crystal, space group, case, functional, remark, result, expt.
Ru3IrO8, Cmmm, +1% biaxial strain in the (010) plane, MACE-MPA-0 (machine-learned potential), -, mean atomic volume 11 Å^3/atom, -
zinc-blende cadmium sulfide, -, +2% uniaxial strain along [111], MS2, -, mean atomic volume 26 Å^3/atom, unstrained CdS (F-43m): volume 24.81 Å³/atom (diffraction)
ordered In0.6Ga0.2Al0.2Sb, P1, P1 order with 40% unlike pairs, GGA-PBE, -, total energy with respect to the Cm configuration with 37% unlike-atom pairs 0.275 meV atom⁻¹, -
VWN2Se2, P4/mmm, +1.5% biaxial strain in the (001) plane, GGA-PBE, -, highest spin magnetic moment among all atomic sites 1.042 μ_B, -
Ba3ZrTi2O9, P4mm, -1.2% uniaxial strain along [100], GGA-PBEsol, -, cell parameter along the c axis 12.21 Å; ρ_calc 6.210 g/cc; mean NN distance 2.135 Å; shortest bond length from Ti to its first coordination sphere 1.855 Å; first-shell Ti bond distance (max.) 2.099 Å; mean ε_trans 0.430 %, -
B2 NiMn, Pm-3m, -, GGA-PBE, -, ρ_calc 7.602 g/cc; mean NN distance 2.526 Å; a 2.917 Å; mean bond length between the Mn site and its 12 nearest neighbours 2.657 Å, a = 2.98 Å (diffraction)
Cd3Se2Te, P3m1, +1% biaxial strain in the (0001) plane, GGA-PBEsol, without LO-TO splitting, highest optical phonon frequency at Γ 186 cm-1, -
beta-tin silicon, I41/amd, -, WC, -, mean atomic volume 15 Å^3/atom, Si (Fd-3m): volume 20.02 Å³/atom (diffraction)
monoclinic CuF2, P21/c, -4.5% uniaxial strain along [001], r²SCAN, not the ground state, highest spin magnetic moment among all atomic sites 0.785 μ_B, "CuF2 (P21/c): ordered moment 0.75 μB (for Cu, at 1.9 K, by neutron diffraction, on a powder)"
Ge3Si3N8, P3, +2% biaxial strain in the (11-20) plane, GGA-PBEsol, -, conduction-band effective mass 0.37 m_0, -
Na4Li2Co3O6, C2/c, -, r²SCAN, -, total magnetic moment per atom 0.0 μ_B/atom, -
HfWTi2O8, C222, +3% biaxial strain in the (001) plane, r²SCAN, -, D(E) averaged from about 0.4 eV below to about 0.4 eV above E_F 0.325 states/eV per atom; spin polarisation of the electronic states near the Fermi level 89.57 %; highest spin magnetic moment among all atomic sites 0.861 μ_B, -
Pb3GeSi2N8, Pm, -, LDA, doubtful: it includes the strain energy of another functional's geometry, formation energy per atom 0.0 eV/atom, -
NiCu7In4, P-3m1, at 16 GPa, r²SCAN, -, D(E) averaged from about 0.4 eV below to about 0.4 eV above E_F 0.232 states/eV per atom, -
Al2InGa3As6, P31m, +1.6% biaxial strain in the (0001) plane, GGA-PBEsol, -, mean atomic volume 24 Å^3/atom, -
ZrV4N5, Immm, on the lattice of ZrTi4N5, r²SCAN, -, mean NN distance 2.075 Å; mean bond length between the V site and its 6 nearest neighbours 2.150 Å, -
Se (selenium), C2/m, at 4.5 GPa, PW91, -, calculated VBM–CBM gap 0.0 eV, "Se (hexagonal, P3121) at ambient pressure: band gap 1.74 eV (300 K)"
ordered MgS0.6Se0.2Te0.2, Imm2, at 8 GPa, GGA-PBE, -, mean atomic volume 21 Å^3/atom, -
Ta3VO10, Pm, +1.5% biaxial strain in the (001) plane, GGA-PBEsol, -, mean atomic volume 14 Å^3/atom, -
Al2NP, R3m, -, GGA-PBEsol, without LO-TO splitting, highest optical phonon frequency at Γ 641 cm-1, -
ordered Ge0.4Si0.6O2, C2, -, GGA-PBE, -, a 10.57 Å; unit-cell parameter b 10.27 Å; cell parameter along the c axis 7.926 Å; ρ_calc 1.967 g/cc; mean NN distance 1.657 Å; β angle of the conventional unit cell 130.1 degrees, -
rutile tungsten dioxide, -, -, r²SCAN, -, mean atomic volume 11 Å^3/atom, WO2 (P21/c): volume 11.09 Å³/atom (diffraction)
Sn3Ge3N8, C2, -, GGA-PBE, -, hole effective mass (harmonic mean over directions) 1.553 m_0, -
IrNi3Si4, R3, -, GGA-PBEsol, -, mean atomic volume 12 Å^3/atom, -
Y2ScInN4, R3m, -3% biaxial strain in the (0001) plane, GGA-PBEsol, doubtful, ⟨ε_∞⟩ 10.76; directionally averaged long-wavelength refractive index 3.280, -
YGa2N3, P-3m1, -, rSCAN, -, mean atomic volume 11 Å^3/atom, -
ordered PbSe0.5Te0.5, R-3m, -, PET-MAD-S 1.6 (machine-learned potential), -, mean atomic volume 32 Å^3/atom, -
BN, F-43m, at 6 GPa, GW (G0W0@PBE), "doubtful: the pseudopotential, basis or grid may have caused an error", calculated minimum direct energy gap 10.95 eV, "BN (hexagonal layered, P63/mmc): smallest direct gap 6.36 eV (film, 300 K, photocurrent excitation spectroscopy)"
SnSSe, P-3m1, -, GW (G0W0@PBE), -, calculated minimum direct energy gap 1.717 eV, -
Mn2FePtNi12, Pmmm, -, GGA-PBEsol, -, mean atomic volume 11 Å^3/atom, -
Mg4Zn3O7, Cm, +3% uniaxial strain along [001], SevenNet-l3i5 (machine-learned potential), -, energy relative to the unstrained structure 6.769 meV atom⁻¹; applied uniaxial stress (σ > 0 for tension) 7.475 GPa, -
LiI (lithium iodide), P63mc, -, HSE06@PBE, -, calculated minimum direct energy gap 5.358 eV, "LiI (P63mc): optical gap 6.12 eV (film, exciton spectrum)"